With r2SCAN, we obtain for Sc4Os7Ge6 [Im-3m] a largest atomic moment of 0.17 μB, a magnetisation of 0.05 T and a size of the spin polarisation at Fermi level of 12 %.
Calculations on W15O37N3 [C2/m] with r2SCAN (remark: the magnetic order is undecided) yield a largest atomic moment of 0.18 μB, a magnetisation of 0.03 T, a size of the spin polarisation at Fermi level of 22 % and a lead of parallel spins over the best other order of 0.0 meV per magnetic atom.
Calculations on Mn2NiAl2B2 [P2/m] with r2SCAN yield a largest atomic moment of 2.43 μB, a magnetisation of 0.00 T, a size of the spin polarisation at Fermi level of 0.00 % and a lead of parallel spins over the best other order of -92 meV per magnetic atom.
With r²SCAN+U, we obtain for KNaNi2O4 [P1] a largest atomic moment of 0.92 μB, a magnetisation of 0.00 T and a lead of parallel spins over the best other order of -19 meV per magnetic atom.
With r2SCAN, we obtain for Fe2Ni [I4/mmm] a largest atomic moment of 2.95 μB, a magnetisation of 2.21 T, a size of the spin polarisation at Fermi level of 75 % and a lead of parallel spins over the best other order of 55 meV per magnetic atom.
Calculations on yttrium monocarbide [Cm] with r2SCAN yield a largest atomic moment of 0.02 μB, a magnetisation of 0.03 T and a size of the spin polarisation at Fermi level of 21 %.
When FeVO4 (P-1) is measured, the ordered moment is 4.51 μB (for Fe, the largest of three sites, along the ellipse's major axis, at 2 K, by neutron diffraction). With r²SCAN+U, we obtain for FeVO4 [C2/m] a largest atomic moment of 3.89 μB, a magnetisation of 0.00 T and a lead of parallel spins over the best other order of -112 meV per magnetic atom.
Calculations on ZrTi [P-6m2] with r2SCAN yield a largest atomic moment of 0.80 μB, a magnetisation of 0.02 T, a size of the spin polarisation at Fermi level of 3 % and a lead of parallel spins over the best other order of -13 meV per magnetic atom.
With r2SCAN, we obtain for LuBeCrO4 [Pnma] a largest atomic moment of 2.42 μB, a magnetisation of 0.00 T and a lead of parallel spins over the best other order of -2 meV per magnetic atom.
Calculations on D019 WCo3 [P63/mmc] with r2SCAN yield a largest atomic moment of 1.13 μB, a magnetisation of 0.00 T, a size of the spin polarisation at Fermi level of 0.00 % and a lead of parallel spins over the best other order of -24 meV per magnetic atom.
Calculations on Mn3FeO4 [C2/m] with r²SCAN+U yield a largest atomic moment of 4.23 μB, a magnetisation of 0.13 T and a lead of parallel spins over the best other order of -62 meV per magnetic atom.
Calculations on YCoC [P42/mmc] with r2SCAN yield a largest atomic moment of 1.31 μB, a magnetisation of 0.00 T, a size of the spin polarisation at Fermi level of 0.00 % and a lead of parallel spins over the best other order of -61 meV per magnetic atom.
Calculations on Fe4Ga11Ge [P2/m] with r2SCAN yield a largest atomic moment of 0.92 μB, a magnetisation of 0.00 T, a size of the spin polarisation at Fermi level of 0.00 % and a lead of parallel spins over the best other order of -11 meV per magnetic atom.
Calculations on Ac3O4 [I-43d] with r²SCAN+rVV10 yield a largest atomic moment of 0.06 μB, a magnetisation of 0.09 T and a size of the spin polarisation at Fermi level of 67 %.
Calculations on Re3CoOs [Pmma] with r2SCAN (remark: the magnetic order is undecided) yield a largest atomic moment of 1.49 μB, a magnetisation of 0.05 T, a size of the spin polarisation at Fermi level of 17 % and a lead of parallel spins over the best other order of -57.8 meV per magnetic atom.
With r²SCAN+U, we obtain for Pb2MnTiO6 [I4mm] a largest atomic moment of 2.50 μB, a magnetisation of 0.00 T and a lead of parallel spins over the best other order of -13 meV per magnetic atom.